Computed values

formula & space group & method & formation energy from the elements [eV per atom] & measured \\
\hline
BiThPo & No. 129 & r2SCAN+rVV10 & -0.90 & - \\
Nb$_2$SiB$_2$ & No. 127 & DFT-PBEsol & -0.51 & - \\
NbSeS3 & P1 & r2SCAN+rVV10 & -0.71 & - \\
In$_2$AgLi & No. 225 & DFT-r2SCAN & -0.19 & - \\
PtNd$_2$BaO$_5$ & No. 127 & DFT-r2SCAN & -2.87 & - \\
RhPb6 & P4/mmm & DFT-r2SCAN & 0.02 & - \\
BiTeCl & No. 59 & r2SCAN+rVV10 & -0.63 & BiTeCl (P63mc): formation enthalpy -165 kJ/mol (give or take 0.023, at 298 K, from vapour pressures) \\
Zr3Te & I-4 & r2SCAN+rVV10 & -0.60 & - \\
SrMgZn4P4 & P2/m & DFT-r2SCAN & -0.64 & - \\
Al$_2$CoY & No. 63 & DFT-PBE & -0.54 & - \\
ordered Hf$_{0.5}$Zr$_{0.5}$Se$_3$ & No. 6 & HSE06+D3 & -1.23 & - \\
HgLi$_2$I$_4$ & No. 6 & DFT-r2SCAN & -0.92 & - \\
Ta$_3$ZrP$_4$ & No. 187 & DFT-r2SCAN & -1.05 & - \\
IrZr$_{12}$Sb$_3$ & No. 1 & DFT-r2SCAN & -0.55 & - \\
SbOCl & P21/m & HSE06+D3 & -1.18 & SbOCl (P21/c): formation enthalpy -374 kJ/mol \\
FeAgLi$_2$F$_6$ & No. 146 & r2SCAN+U & -2.55 & - \\